- rhombohedral MnFe₄(0001) surface [No. 166], 12.1 Å film: DFT (PBEsol) total magnetic moment per atom 1.9 μ_B/atom
- tetragonal GdPt₂Si₂(100) surface [No. 129], 8.3 Å film: DFT (PBEsol) total magnetic moment per atom 1.4 μ_B/atom
- rhombohedral MnPt₂Sn₄(0001) surface [No. 166], 9.1 Å film: r2SCAN meta-GGA total magnetic moment per atom 0.5 μ_B/atom
- tetragonal Fe₄Co₃Pd [No. 139]: HISS total magnetic moment per atom 2.3 μ_B/atom
- monoclinic FeMo₃B₄ [No. 6]: HSE06 hybrid DFT total magnetic moment per atom 0.5 μ_B/atom
- Co3PtPd [R3m], (11-20) surface, 9.2 Å film: DFT-LDA total magnetic moment per atom 1.2 μ_B/atom
- RbTiSe2 [C2/c]: HSE03 total magnetic moment per atom 0.2 μ_B/atom
- BaTiNiAs₂, (100) film, about 12 Å thick, with Zr for the outermost Ti: DFT (PBEsol) total magnetic moment per atom 0.0 μ_B/atom
- L12 TaCo₃(311) surface [No. 221], 5.4 Å film: DFT (PBEsol) total magnetic moment per atom 0.6 μ_B/atom
- orthorhombic TaV₃Pt₈Ni₄ [No. 23]: DFT (PBEsol) total magnetic moment per atom 0.0 μ_B/atom
- Ni2MnFe [P4/mmm]: DFT-LDA total magnetic moment per atom 1.0 μ_B/atom
- monoclinic V₉Ir(100) surface [No. 12], 6.0 Å film: DFT (PBEsol) (remark: doubtful) total magnetic moment per atom 0.2 μ_B/atom
- tetragonal UNI [No. 129], sheet, 1 layer: HSE06+D3(BJ) total magnetic moment per atom 0.7 μ_B/atom
- Co4Ni [I4/m], (110) surface, 11.6 Å film: r2SCAN meta-GGA total magnetic moment per atom 1.6 μ_B/atom
- Pd₈AgZn₂, (010) film, about 10 Å thick (on the ordered crystal's own axes), with Ni for the outermost Pd: HSE06 hybrid DFT total magnetic moment per atom 0.1 μ_B/atom
- hexagonal Ca₃MnGa₃Ge₂ [No. 189]: HSE06 hybrid DFT total magnetic moment per atom 0.4 μ_B/atom
- monoclinic K₂IrCl₂Br₄ [No. 12]: WC total magnetic moment per atom 0.1 μ_B/atom
- Co3Ni [P-6m2]: r2SCAN meta-GGA total magnetic moment per atom 1.5 μ_B/atom
- tetragonal Mg₂Sc₂Co [No. 139]: r2SCAN meta-GGA total magnetic moment per atom 0.2 μ_B/atom
- orthorhombic Sc₅TiIn₆ [No. 71]: SOGGA total magnetic moment per atom 0.1 μ_B/atom
- trigonal Co₂NiCu(112̄0) surface [No. 156], 6.2 Å film: r2SCAN meta-GGA total magnetic moment per atom 1.1 μ_B/atom
- tetragonal FeRh₄ZnSnPb [No. 119]: BEEF-vdW total magnetic moment per atom 0.5 μ_B/atom
- tetragonal CrPd₄ [No. 87]: DFT (PBEsol) (remark: not the ground state) total magnetic moment per atom 0.6 μ_B/atom
- rhombohedral Pd₂NiAu [No. 166]: HSE12s total magnetic moment per atom 0.5 μ_B/atom
- rhombohedral Co₂PdNi₄(112̄0) surface [No. 160], 6.3 Å film: r2SCAN meta-GGA total magnetic moment per atom 1.0 μ_B/atom
- V2CuAu3 [Pm]: DFT (PBEsol) total magnetic moment per atom 0.5 μ_B/atom
- orthorhombic RuNi₄(010) surface [No. 71], 5.3 Å film: r2SCAN meta-GGA total magnetic moment per atom 0.8 μ_B/atom
- rhombohedral KHoS₂(112̄0) surface [No. 166], 8.0 Å film: DFT (PBEsol) (remark: not the ground state) total magnetic moment per atom 1.0 μ_B/atom
- Fe3Si4 [C2/m], (010) surface, 3.6 Å film: HSE06 hybrid DFT total magnetic moment per atom 1.2 μ_B/atom
- orthorhombic TiZrCoSi₂ [No. 22]: r2SCAN meta-GGA total magnetic moment per atom 0.3 μ_B/atom
- orthorhombic CrNiP [No. 62]: HSE06 hybrid DFT (remark: not the ground state) total magnetic moment per atom 1.0 μ_B/atom [experiment: net moment 0.272 μB/atom (with 9.7% by weight of a second CrNiP phase, at 4.2 K, from an Arrott plot of magnetisation, on a polycrystal)]
- PbMn2I6 [C2/m], sheet, 1 layer: HSE06+D3 total magnetic moment per atom 1.1 μ_B/atom